PBE+D3(BJ) predicts that ordered AlSe₀.₅S₀.₅ [P6̄m2] (ε_biax = -2.4% in the (0001) plane) has a calculated band gap E_g of 1.44 eV.
DFT (PBE) gives Li₂TaPO₆ [R3̄] an elastic modulus C13 of 139.7 GPa, an elastic modulus C33 of 311.4 GPa, an elastic modulus C44 of 151.0 GPa, a Poisson's ratio from the Hill-averaged bulk and shear moduli of 0.224, a longitudinal sound velocity v_l (polycrystalline) of 7.747 km s⁻¹ and an aggregate shear-wave velocity V_S of 4.618 km s⁻¹.
DFT (PBEsol) predicts that titanium orthosilicate [P321] has a formation energy from the elements of -2.86 eV atom⁻¹.
DFT (PBE) predicts that 4H-SiC [P63mc] has a lowest zone-centre optic mode frequency (negative when imaginary) of 190.9 1/cm.
DFT (PBE) predicts that NiAu2O4 [I41/a] (+1% biaxial strain in the (001) plane) (remark: doubtful) has a near-Fermi-level density of states (DOS, window half-width ≈ 0.4 eV) of 0.436 states/eV per atom.
SevenNet-0 (machine-learned potential) gives In₆P₅As [R3] a Voigt–Reuss–Hill shear modulus of 27.01 GPa, an aggregate Young's modulus Y (VRH) of 69.63 GPa, an elastic modulus C11 of 95.23 GPa, an elastic modulus C12 of 39.91 GPa, an elastic modulus C13 of 34.75 GPa and an elastic modulus C33 of 86.41 GPa.
PET-OMat-S (machine-learned potential) predicts that platinum dibismuthide [P31m] (ε_biax = -3% in the (0001) plane) has a ΔE vs. the undeformed cell of 13.16 meV/atom and a mean in-plane normal stress in the tension-positive convention of -2.517 GPa.
DFT (r2SCAN) gives lanthanum orthotantalate [P4̄m2] an average volume per atom of 12.5 Å3/atom. When LaTaO4 (Cmc21) is measured, the volume is 13.70 Å³/atom (diffraction).